[LDA] scandium aluminum nitride (ScAl3N4) (Amm2), at p = 8 GPa: average volume per atom = 10.7 Å3/atom
[PBEsol] sodium lithium potassium iodide (NaLi2KI4) (I-42m): minimum optical phonon frequency ω_min at the Γ point (imaginary modes negative) = 32.08 cm^-1, average high-frequency dielectric constant = 2.834, long-wavelength refractive index n∞ averaged over polarisation directions = 1.683, birefringence (ne − no) = -0.017
[HSE06] intermetallic NbIrCo2 (P4/mmm), biaxially strained by +1.6% in the (110) plane: average volume per atom = 13.0 Å3/atom
[evGW@r²SCAN] gallium aluminum nitride (Ga2AlN3) (I-4m2), at p = 7.5 GPa: computed energy gap = 4.72 eV; vs measured: Ga2AlN3 (alloy, P63mc): band gap 4.09 eV (film, photoluminescence peak)
[HSE06] intermetallic Ti3Ga5 (Pmmm): computed energy gap = 0.00 eV
[SevenNet-0 (machine-learned potential)] Sr2TaNO3 (Cmcm): minimum optical phonon frequency ω_min at the Γ point (imaginary modes negative) = -79.14 cm^-1
[WC] Rb4SSe (P4/mmm), biaxially strained by +0.5% in the (001) plane (remark: without LO-TO splitting): maximum zone-center phonon frequency (no LO-TO splitting) = 155 cm^-1
[PET-OMAD-S (machine-learned potential)] calcium magnesium silicide (CaMgSi) (F-43m): B0 = 44 GPa
[PET-MAD-S 1.6 (machine-learned potential)] silver silicide (Ag3Si) (Pmm2): E_f = 0.21 eV atom⁻¹
[HSE06] beta-cristobalite-type GeO2 (I-42d): lattice constant a = 5.121 Å, unit-cell edge length c = 7.587 Å, density = 3.493 g/cm^3, mean nearest-neighbour distance = 1.737 Å, minimum distance from O to its nearest neighbors = 1.737 Å, longest O–neighbour distance in the first coordination sphere = 1.737 Å; vs measured: GeO2 (amorphous, glass): density 3.65 g/cm³
[PBEsol] cesium potassium sodium selenide (CsKNa2Se2) (P4mm): average high-frequency dielectric constant = 4.127, long-wavelength refractive index n∞ averaged over polarisation directions = 2.031, birefringence (ne − no) = -0.007
[r²SCAN] KTaSe2 (P-6m2): hole eff. mass (directional harmonic avg.) = 0.641 mₑ
[MACE-MPA-0 (machine-learned potential)] zinc platinum oxide (Zn2PtO4) (Cmmm): minimum optical phonon frequency ω_min at the Γ point (imaginary modes negative) = 43.58 cm^-1
[r²SCAN] lanthanum silver silicide (LaAgSi) (I41md): average volume per atom = 23.8 Å3/atom
[PET-MAD-S 1.6 (machine-learned potential)] In3Ga3P4Sb2 (P3m1): B0 = 60 GPa
[r²SCAN] molybdenum chromium nitride (MoCrN) (P4/nmm) (remark: without LO-TO splitting): maximum zone-center phonon frequency (no LO-TO splitting) = 560 cm^-1
[HSE06+D3(BJ)] Sn3SeS5 (P3m1), biaxially strained by +0.75% in the (0001) plane: computed Eg^dir = 2.160 eV, strain-induced change in total energy = 1.268 meV atom⁻¹, average in-plane normal stress (+ tensile, − compressive) = 1.203 GPa
[HSE06] intermetallic CaYCu2Ga4 (Amm2): computed energy gap = 0.00 eV
[r²SCAN+SOC] titanium molybdenum aluminum nitride (Ti2MoAlN2) (Imm2), at p = 12 GPa: average volume per atom = 11.3 Å3/atom
[HSE06] In2Ga2BN5 (I-4m2): E_f = -0.09 eV atom⁻¹
[r²SCAN] K2CaIBr3 (Cm): static εr = 7.0
[r²SCAN] intermetallic Ta2WAl (Fm-3m): E_f = -0.05 eV atom⁻¹
[B3PW91] alpha-PbO (P4/nmm), +3% biaxial strain in the (110) plane, other dimensions held: computed energy gap = 2.64 eV; vs measured: unstrained PbO (tetragonal alpha-PbO (litharge), P4/nmm): band gap 1.8 eV (single crystal, reflectivity)
[PBEsol] Mg2BeO3 (Cc): minimum optical phonon frequency ω_min at the Γ point (imaginary modes negative) = 149.4 cm^-1
[Stillinger-Weber (force field)] CdZn5SSe5 (Cm): average volume per atom = 23.1 Å3/atom
[r²SCAN] GeSi2 (P-3m1), (0001) biaxial strain, ε∥ = +3%, ε⊥ = 0: computed Eg^dir = 0.907 eV
[optB86b-vdW] AcF2I (P-3m1): average volume per atom = 23.9 Å3/atom
[PBEsol] LaSF (P-6m2): average volume per atom = 19.2 Å3/atom; vs measured: LaSF (P4/nmm): volume 19.09 Å³/atom (diffraction)
[PET-OMat-S (machine-learned potential)] intermetallic Ru2AgCu5 (P4/mmm) (remark: without LO-TO splitting): maximum zone-center phonon frequency (no LO-TO splitting) = 241 cm^-1
[r²SCAN] Zr2TiAg (P42/mmc): ρ(300 K) = 77.7 μΩ cm
[r²SCAN] intermetallic Pt4Pd6LiAu (I4/mmm) (remark: without LO-TO splitting): maximum zone-center phonon frequency (no LO-TO splitting) = 324 cm^-1
[WC] zirconium sulfide (Zr2S) (P63/mmc), under uniaxial strain of -0.75% in the [0001] direction: computed energy gap = 0.00 eV